DFT results

Within r2SCAN, VFeCoSi (F-43m) is found to have a maximum local magnetic moment of 1.26 Bohr magnetons, a saturation magnetisation μ_0M_s of 0.52 T, an absolute DOS spin polarization at E_F of 89 % and an energetic preference for ferromagnetism over the lowest-lying alternative ordering of 64 meV per magnetic atom. Measurements on VFeCoSi (alloy, Fm-3m) find a saturation moment per atom of 0.525 μB (film, 10 K, saturation magnetisation).
Within r²SCAN+U, Mn3Al2Ge3O12 garnet (remark: the magnetic order is undecided) is found to have a maximum local magnetic moment of 4.38 Bohr magnetons, a saturation magnetisation μ_0M_s of 0.00 T and an energetic preference for ferromagnetism over the lowest-lying alternative ordering of -3 meV per magnetic atom.
Ag3Ni3TeO8 (C2/m, No. 12) was studied in r2SCAN (remark: the magnetic order is undecided), where its maximum local magnetic moment equals 1.61 Bohr magnetons, its saturation magnetisation μ_0M_s equals 0.07 T, its absolute DOS spin polarization at E_F equals 40 % and its energetic preference for ferromagnetism over the lowest-lying alternative ordering equals 0.0 meV per magnetic atom.
Within HSE06, Mg2FeO2(BO3) (Pbam, No. 55) (remark: the magnetic order is undecided) is found to have a maximum local magnetic moment of 4.00 Bohr magnetons and a saturation magnetisation μ_0M_s of 0.00 T.
wurtzite CoO (P63mc, No. 186) was studied in r²SCAN+U+rVV10, where its maximum local magnetic moment equals 2.45 Bohr magnetons, its saturation magnetisation μ_0M_s equals 0.00 T and its energetic preference for ferromagnetism over the lowest-lying alternative ordering equals -59 meV per magnetic atom. Measurements on CoO (NaCl type, Fm-3m) find an ordered moment of 3.8 μB (for Co, extrapolated to 0 K).
Within r2SCAN, Ba3Co10O17 (R-3m) (remark: the magnetic order is undecided) is found to have a maximum local magnetic moment of 2.72 Bohr magnetons, a saturation magnetisation μ_0M_s of 0.13 T, an absolute DOS spin polarization at E_F of 42 % and an energetic preference for ferromagnetism over the lowest-lying alternative ordering of -49 meV per magnetic atom.
Co5Al (P-62m) was studied in r2SCAN, where its maximum local magnetic moment equals 1.85 Bohr magnetons, its saturation magnetisation μ_0M_s equals 1.48 T, its absolute DOS spin polarization at E_F equals 47 % and its energetic preference for ferromagnetism over the lowest-lying alternative ordering equals 103 meV per magnetic atom.
Within r2SCAN, Mn3Fe3Ga2 (Pmmm, No. 47) is found to have a maximum local magnetic moment of 3.41 Bohr magnetons, a saturation magnetisation μ_0M_s of 0.00 T, an absolute DOS spin polarization at E_F of 0.00 % and an energetic preference for ferromagnetism over the lowest-lying alternative ordering of -14 meV per magnetic atom.
Ti2TaSn (Fm-3m) was studied in r2SCAN, where its maximum local magnetic moment equals 0.64 Bohr magnetons, its saturation magnetisation μ_0M_s equals 0.00 T, its absolute DOS spin polarization at E_F equals 0.00 % and its energetic preference for ferromagnetism over the lowest-lying alternative ordering equals -7 meV per magnetic atom.
Within r²SCAN+U, Fe29InO40 (I-4, No. 82) is found to have a maximum local magnetic moment of 3.95 Bohr magnetons, a saturation magnetisation μ_0M_s of 0.72 T and an energetic preference for ferromagnetism over the lowest-lying alternative ordering of -174 meV per magnetic atom.
LaCu3Ru4O12 (Im-3) was studied in r2SCAN (remark: the magnetic order is undecided), where its maximum local magnetic moment equals 0.83 Bohr magnetons, its saturation magnetisation μ_0M_s equals 0.22 T, its absolute DOS spin polarization at E_F equals 100 % and its energetic preference for ferromagnetism over the lowest-lying alternative ordering equals -22 meV per magnetic atom.
Within r2SCAN, Zr4Co2In4Sn (P2/m, No. 10) is found to have a maximum local magnetic moment of 1.24 Bohr magnetons, a saturation magnetisation μ_0M_s of 0.00 T, an absolute DOS spin polarization at E_F of 0.00 % and an energetic preference for ferromagnetism over the lowest-lying alternative ordering of -57 meV per magnetic atom.
Within r2SCAN, pyrolusite (MnO2) is found to have a maximum local magnetic moment of 2.39 Bohr magnetons, a saturation magnetisation μ_0M_s of 0.00 T and an energetic preference for ferromagnetism over the lowest-lying alternative ordering of -59 meV per magnetic atom. In the lab, it shows an ordered moment of 2.34 μB (for Mn).
Ag2MnSiSe4 (Pmn21, No. 31) was studied in r2SCAN, where its maximum local magnetic moment equals 4.29 Bohr magnetons, its saturation magnetisation μ_0M_s equals 0.00 T and its energetic preference for ferromagnetism over the lowest-lying alternative ordering equals -5 meV per magnetic atom.
Within r²SCAN+U, gamma-Ti3O5 (remark: the magnetic order is undecided) is found to have a maximum local magnetic moment of 0.61 Bohr magnetons, a saturation magnetisation μ_0M_s of 0.27 T and an energetic preference for ferromagnetism over the lowest-lying alternative ordering of 1 meV per magnetic atom.
Within HSE06, rhombohedral LaFeO3 (R-3c) is found to have a maximum local magnetic moment of 3.97 Bohr magnetons, a saturation magnetisation μ_0M_s of 0.00 T and an energetic preference for ferromagnetism over the lowest-lying alternative ordering of -227 meV per magnetic atom. Experiment gives LaFeO3 (Pnma) an ordered moment of 4.6 μB (for Fe) and a saturation magnetisation of 0.008294 T (weak ferromagnetism of canted antiferromagnet).
Within r²SCAN+U, VP2O7 (P21, No. 4) (remark: the magnetic order is undecided) is found to have a maximum local magnetic moment of 0.82 Bohr magnetons, a saturation magnetisation μ_0M_s of 0.09 T and an energetic preference for ferromagnetism over the lowest-lying alternative ordering of 0.0 meV per magnetic atom.
Within r²SCAN+U, BaV8O16 (P-1, No. 2) (remark: the magnetic order is undecided) is found to have a maximum local magnetic moment of 1.40 Bohr magnetons, a saturation magnetisation μ_0M_s of 0.40 T and an energetic preference for ferromagnetism over the lowest-lying alternative ordering of 1 meV per magnetic atom.
V3O7 (C2/c, No. 15) was studied in r²SCAN+U (remark: the magnetic order is undecided), where its maximum local magnetic moment equals 0.71 Bohr magnetons, its saturation magnetisation μ_0M_s equals 0.10 T and its energetic preference for ferromagnetism over the lowest-lying alternative ordering equals 0.0 meV per magnetic atom.
Al3CrO6 (R3, No. 146) was studied in r²SCAN+U, where its maximum local magnetic moment equals 2.42 Bohr magnetons, its saturation magnetisation μ_0M_s equals 0.00 T and its energetic preference for ferromagnetism over the lowest-lying alternative ordering equals -2 meV per magnetic atom.
Within r2SCAN, Cr3MnAl2 (P4mm) is found to have a maximum local magnetic moment of 3.32 Bohr magnetons, a saturation magnetisation μ_0M_s of 0.09 T and an absolute DOS spin polarization at E_F of 6 %.
TiVGeC (P63mc, No. 186) was studied in r2SCAN (remark: the magnetic order is undecided), where its maximum local magnetic moment equals 0.39 Bohr magnetons, its saturation magnetisation μ_0M_s equals 0.11 T, its absolute DOS spin polarization at E_F equals 1 % and its energetic preference for ferromagnetism over the lowest-lying alternative ordering equals 2 meV per magnetic atom.
Within r2SCAN, TaMnIr2 (P4/mmm, No. 123) is found to have a maximum local magnetic moment of 3.48 Bohr magnetons, a saturation magnetisation μ_0M_s of 0.00 T, an absolute DOS spin polarization at E_F of 0.00 % and an energetic preference for ferromagnetism over the lowest-lying alternative ordering of -64 meV per magnetic atom.
Within r2SCAN, Th6Mn23 (Fm-3m, No. 225) is found to have a maximum local magnetic moment of 3.82 Bohr magnetons, a saturation magnetisation μ_0M_s of 0.65 T, an absolute DOS spin polarization at E_F of 2 % and an energetic preference for ferromagnetism over the lowest-lying alternative ordering of -238 meV per magnetic atom.
orthorhombic GdNiO3 was studied in r2SCAN (remark: the magnetic order is undecided), where its maximum local magnetic moment equals 6.86 Bohr magnetons, its saturation magnetisation μ_0M_s equals 1.74 T, its absolute DOS spin polarization at E_F equals 100 % and its energetic preference for ferromagnetism over the lowest-lying alternative ordering equals 1 meV per magnetic atom. Experimentally, it has a saturation moment per atom of 1.5 μB (powder, in a saturating field, 2 K, magnetization to 14 T).
Within r2SCAN, YNbGe (P4/nmm, No. 129) is found to have a maximum local magnetic moment of 0.22 Bohr magnetons, a saturation magnetisation μ_0M_s of 0.13 T, an absolute DOS spin polarization at E_F of 43 % and an energetic preference for ferromagnetism over the lowest-lying alternative ordering of 7 meV per magnetic atom.
Within r2SCAN, NiVO4 (C2/m, No. 12) (remark: the magnetic order is undecided) is found to have a maximum local magnetic moment of 0.90 Bohr magnetons, a saturation magnetisation μ_0M_s of 0.18 T and an energetic preference for ferromagnetism over the lowest-lying alternative ordering of 1 meV per magnetic atom.
Within r2SCAN, CaSc2O (R-3m) is found to have a maximum local magnetic moment of 0.18 Bohr magnetons, a saturation magnetisation μ_0M_s of 0.00 T, an absolute DOS spin polarization at E_F of 0.00 % and an energetic preference for ferromagnetism over the lowest-lying alternative ordering of -17 meV per magnetic atom.
LaGe (Pnma, No. 62) was studied in r2SCAN (remark: the magnetic order is undecided), where its maximum local magnetic moment equals 0.07 Bohr magnetons, its saturation magnetisation μ_0M_s equals 0.00 T, its absolute DOS spin polarization at E_F equals 0.00 % and its energetic preference for ferromagnetism over the lowest-lying alternative ordering equals -3 meV per magnetic atom.
Within r²SCAN+U, Na2Ni3(PO4)2(OH)2 (C2/m) is found to have a maximum local magnetic moment of 1.69 Bohr magnetons, a saturation magnetisation μ_0M_s of 0.00 T and an energetic preference for ferromagnetism over the lowest-lying alternative ordering of -3 meV per magnetic atom.
CeRuGe5 (C2/m, No. 12) was studied in r2SCAN (remark: the magnetic order is undecided), where its maximum local magnetic moment equals 0.79 Bohr magnetons, its saturation magnetisation μ_0M_s equals 0.00 T, its absolute DOS spin polarization at E_F equals 0.00 % and its energetic preference for ferromagnetism over the lowest-lying alternative ordering equals -2 meV per magnetic atom.
Within r2SCAN, Ba2AuIn3 (Cm) (remark: the magnetic order is undecided) is found to have a maximum local magnetic moment of 0.04 Bohr magnetons, a saturation magnetisation μ_0M_s of 0.02 T and an absolute DOS spin polarization at E_F of 17 %.